{"formula": "hexagonal Lu3ScB8 (lutetium scandium boride)", "sg": "P6/mmm", "xc": "PET-OMat-S (machine-learned potential)", "B_0 [GPa]": 170}
{"formula": "monoclinic Sr2Mg2Ag4AlIn3", "sg": "Cm", "xc": "PET-MAD-S 1.6 (machine-learned potential)", "B_0 [GPa]": 48}
{"formula": "monoclinic K2Li3I5 (potassium lithium iodide)", "sg": "C2/m", "xc": "LDA", "B_0 [GPa]": 19}
{"formula": "rhombohedral Au8OF6", "sg": "R-3", "xc": "PBEsol", "B_0 [GPa]": 99}
{"formula": "monoclinic Rb4SeS5", "sg": "Cm", "xc": "PET-MAD-S 1.6 (machine-learned potential)", "B_0 [GPa]": 17}
{"formula": "orthorhombic CaZnSi (calcium zinc silicide)", "sg": "Imma", "xc": "PET-OMAD-S (machine-learned potential)", "B_0 [GPa]": 63}
{"formula": "BaSnS2", "sg": "P21/m", "xc": "PBEsol", "B_0 [GPa]": 35}
{"formula": "MgCu2Zn3", "sg": "P6/mmm", "xc": "PBEsol", "B_0 [GPa]": 99}
{"formula": "orthorhombic CdSnPSb", "sg": "I212121", "xc": "PET-OMAD-S (machine-learned potential)", "B_0 [GPa]": 49}
{"formula": "cubic Zn6HfO8 (zinc hafnium oxide)", "sg": "Fm-3m", "xc": "PBEsol", "B_0 [GPa]": 151}
{"formula": "tetragonal ZrGaZn2 intermetallic", "sg": "I4/mmm", "xc": "PET-OMAD-S (machine-learned potential)", "B_0 [GPa]": 93}
{"formula": "C40 CrSi2", "sg": "P6222", "xc": "PET-OMAD-S (machine-learned potential)", "B_0 [GPa]": 202, "lab value": "bulk modulus 172 GPa (single crystal)"}
{"formula": "rhombohedral LiNa2BiBr6 (lithium sodium bismuth bromide)", "sg": "R3", "xc": "PET-MAD-S 1.6 (machine-learned potential)", "B_0 [GPa]": 12}
{"formula": "tetragonal Sr3V2O6 (strontium vanadium oxide)", "sg": "I4/mmm", "xc": "PBEsol", "remark": "doubtful", "B_0 [GPa]": 133}
{"formula": "Mg2Cd2Zn2SeS5", "sg": "P1", "xc": "SevenNet-l3i5 (machine-learned potential)", "B_0 [GPa]": 56}
{"formula": "Ba3Se2Te", "sg": "P-3m1", "xc": "PET-OMAD-S (machine-learned potential)", "B_0 [GPa]": 35}